Calculated properties

orthorhombic Mo2 S3 Se1 [Pmc21, #26], neutral Se antisite on the S site (site 2 of 3), 24-atom cell, chemical potentials of the pure elements by DFT (r2SCAN) (remark: doubtful: it includes the strain energy of another functional's geometry) → formation energy 0.5 eV
cubic cadmium(II) selenide [Fm-3m, #225], substitutional Zr impurity at the Cd site, site fraction 1/27 by DFT (r2SCAN) → lattice constant a 5.696 Å, mean distance from the doped site to its 6 nearest neighbours 2.733 Å, change in volume per atom 0.547 %
monoclinic Ca1 I4 Li2 [C2/m, #12], (110) surface plane, 8.6 Å thick by LAK → electron affinity 2.5 eV
tetragonal Ir2 Ti3 W1 [P4/mmm, #123], (101) surface plane, 8.8 Å thick by optPBE-vdW (remark: doubtful: it includes the strain energy of another functional's geometry) → surface energy 2.8 J/m²
monoclinic Na2 Nb2 Se3 Te1 [Cm, #8] by SevenNet-l3i5 (machine-learned potential) → volume 22 Å³ per atom
tetragonal Br2 Cl4 Fr2 Po1 [I4/mmm, #139], (100) surface plane, 7.7 Å thick by DFT (r2SCAN) → calculated smallest direct gap 3.670 eV
monoclinic Ag1 Au5 Pd6 [P2/m, #10] by DFT (PBEsol) (remark: without LO-TO splitting) → highest zone-center phonon frequency 199 cm⁻¹
monoclinic Ag8 Sn3 [C2/m, #12], substitutional Sb impurity at the Sn site (next to 11 Ag and 1 Sn), site fraction 1/9 by v2-sregTM → density of states within about 0.4 eV of the Fermi level 0.314 states/eV per atom
orthorhombic Al3 Fe4 Ga1 [Pmmm, #47], substitutional Zn impurity at the Fe site (next to 6 Al and 2 Ga), 25% Zn doping by PBEsol+DMFT → largest lasting moment of a d shell in the paramagnet 0.517 μB, largest instantaneous moment of a d shell 1.750 μB
ScAlO3 perovskite [Pnma], Li substituting for Al, 1 in 8 by DFT (PBEsol) (remark: doubtful: the moment doesn't fit the electron count, so bands are partly filled on this k-mesh) → net spin moment of the cell 1.264 μB, largest spin moment on one atom 0.145 μB
tetragonal Ge1 Rh1 Zr4 [I422, #97], substitutional Sb impurity at the Ge site, site fraction 1/4 by hybrid DFT (HSE06) → density of states within about 0.4 eV of the Fermi level 0.751 states/eV per atom
tetragonal Ag1 Au1 Zr4 [P4/mmm, #123] by DFT (PBEsol) → density of states within about 0.4 eV of the Fermi level 0.756 states/eV per atom
SrMg4Ge3 [P4/mmm], Ca substituting for Sr, 1 in 4 by optB88-vdW (remark: doubtful: it includes the strain energy of another functional's geometry) → substitution energy 0.4 eV
monoclinic Al1 B3 N2 P2 [Cm, #8] by TASK → calculated band gap 2.1 eV
tetragonal Cd3 Mg2 S5 [I-4m2, #119], (100) surface plane, 8.2 Å thick by DFT (PBEsol) → electron affinity 4.0 eV
tetragonal Mn1 Sb2 Sr1 [P4/nmm, #129] by DFT (LDA) (remark: not the ground state) → density of states within about 0.2 eV of the Fermi level 0.793 states/eV per atom, spin polarisation near the Fermi level -9.45 %, largest spin moment on one atom 2.912 μB [lab value: Mn1 Sb2 Sr1 (orthorhombic Pnma): ordered moment 4 μB (single crystal, for Mn, 80 K, single-crystal neutron diffraction)]
tetragonal Fe1 Pt3 [I4/mmm, #139], (100) surface plane, 7.7 Å thick by DFT (r2SCAN) → density of states within about 0.2 eV of the Fermi level 0.931 states/eV per atom, spin polarisation near the Fermi level -31.87 %, largest spin moment on one atom 3.478 μB
trigonal As2 Na1 Pb2 Rb1 [P3m1, #156], (11-20) surface plane, 6.4 Å thick by hybrid DFT (HSE06) → ionization potential 3.7 eV
cubic Fe1 Mn1 Si2 [Fm-3m, #225], substitutional Cu impurity at the Mn site, site fraction 1/8 by hybrid DFT (HSE06) → density of states within about 0.4 eV of the Fermi level 0.163 states/eV per atom
K2LaBiSe4 [P2/m] by DFT (PBEsol) → bulk modulus 35 GPa
triclinic Se8 Sn2 Ti1 V1 [P1, #1], substitutional I impurity at the Se site (site 6 of 8), site fraction 1/16 by r2SCAN+D3(BJ) → density of states within about 0.4 eV of the Fermi level 0.301 states/eV per atom, spin polarisation near the Fermi level 34.32 %, net spin moment of the cell 2.785 μB, largest spin moment on one atom 1.559 μB
cubic F1 Na3 Po1 [Pm-3m, #221], neutral Na vacancy, 40-atom cell, chemical potentials of the pure elements by DFT (PBEsol) → formation energy 2.1 eV
orthorhombic Ge1 W1 Zr1 [Pnma, #62], (100) surface plane, 14.0 Å thick by DFT (PBEsol) → surface energy 3.1 J/m²
Zr2ZnIn [I4/mmm], (100) surface, 6.5 Å film by BEEF-vdW → density of states within about 0.2 eV of the Fermi level 1.164 states/eV per atom
cotunnite hafnium(IV) oxide, substitutional W impurity at the Hf site, site fraction 1/8 by DFT (PBEsol) → substitution energy 6.5 eV
hexagonal elemental manganese [P63/mmc, #194], (0001) surface plane, 4.0 Å thick by DFT (r2SCAN) → mean distance to the nearest neighbour 2.281 Å, distance between the film's outermost nuclei 1.785 Å, shortest distance between two atoms 2.281 Å
trigonal Rh1 Zn15 [P312, #149], neutral Zn vacancy (site 2 of 5), 48-atom host supercell by hybrid DFT (HSE06) → density of states within about 0.4 eV of the Fermi level 0.219 states/eV per atom
Hf3S4SeTe [Cm], sheet, 1 layer by rVV10 → ionization potential 5.2 eV
orthorhombic Sc5 Si2 Te2 [Cmce, #64], (110) surface plane, 12.9 Å thick by DFT (r2SCAN) → work function 3.8 eV
tetragonal Ir1 Ni3 Si4 Zr2 [P-4m2, #115], substitutional Ta impurity at the Zr site, site fraction 1/8 by HSE12s → density of states within about 0.4 eV of the Fermi level 0.257 states/eV per atom
AgInSn [R3m] by r2SCAN+SOC → calculated band gap 0.0 eV
rhombohedral rubidium calcium trichloride [R3c, #161], (11-20) surface plane, 15.1 Å thick by PBEsol+D3 (remark: doubtful: it includes the strain energy of another functional's geometry) → surface energy 0.4 J/m²